First-principles data

When CoH6LiNa2 [Fm-3m] is calculated with DFT (PBEsol), the heat of formation is -0.3 eV atom⁻¹.
When a neutral Sn vacancy in Pd9AgSn2 [P4/mmm] (24-atom cell) is calculated with r2SCAN meta-GGA, the average outward movement of the atoms coordinating the defect site is -0.028 angstrom and the maximum host-atom displacement is 0.072 angstrom.
We ran HSE06 hybrid DFT on Zn incorporated on the Al sublattice (Zn_Al) (site 5 of 5) in Al9Ni2 [P21/c] (1 in 36) and found that its electronic density of states near the Fermi level (within about 0.4 eV) is 0.269 states/eV per atom.
We ran PET-OMat-S (machine-learned potential) on the HfMgPdPt(110) surface [F-43m] (6.8 Å film) and found that its γ_surf is 1.3 J m⁻².
We ran r2SCAN meta-GGA on Li incorporated on the Ge sublattice (Li_Ge) in tungsten digermanide [I4/mmm] (1 in 18) (remark: doubtful: it includes the strain energy of another functional's geometry) and found that its ΔE_sub is -0.2 eV.
We ran MACE-MPA-0 (machine-learned potential) on a neutral vacant Rh site (Va_Rh) in Al2Co2IrRhTi2 [P-4m2] (32-atom cell, from the pure elements) and found that its energy of formation is 2.2 eV.
When RuTa4W [P4/mmm] is calculated with DFT (PBEsol), the elastic stiffness coefficient c33 is 362.5 GPa, the elastic stiffness coefficient c44 is 87.46 GPa, the Poisson's ratio (Voigt–Reuss–Hill average) is 0.343, the polycrystalline longitudinal elastic wave velocity v_l is 4.650 km/s, the polycrystalline transverse sound velocity is 2.271 km/s and the Debye characteristic temperature from elastic data is 298.3 K.
We ran PBEsol+DMFT on Co2PtCu4 [P1] and found that its largest paramagnetic-state d-shell local moment at long times is 1.169 Bohr magnetons, its largest unscreened (instantaneous) d-shell local moment is 1.693 Bohr magnetons and its quasiparticle mass enhancement 1/Z is 2.806.
We ran HSE06 hybrid DFT on Sb incorporated on the Pb sublattice (Sb_Pb) in laurionite-type HIOPb (25% Sb) and found that its unit cell dimension a is 7.925 angstrom, its b lattice parameter is 4.282 angstrom, its unit cell dimension c is 10.63 angstrom, its ⟨d_NN⟩ (dopant site, 3-fold coordination) is 2.219 angstrom and its relative variation of the volume per atom is 0.505 %.
When the AgGaS3Zn(010) surface [Cm] (7.6 Å film) is calculated with HSE06 hybrid DFT, the ionization potential (IP) is 6.6 eV.
We ran DD-r2SCANH on ordered Cd0.25Zn0.75O [Pmn21] and found that its calculated largest gap near E_F is 2.500 eV and its calculated occupied-unoccupied gap is 2.500 eV. When Cd0.25Zn0.75O (alloy, P63mc) is measured, the band gap is 2.46 eV (film, near-band-edge luminescence).
We ran DFT (PBEsol) on a thin film exposing the (110) face of Ag2RuSc3 (about 9 Å thick (on the ordered crystal's own axes), with Mg for the outermost Ag) and found that its electronic density of states near the Fermi level (within about 0.2 eV) is 1.049 states/eV per atom.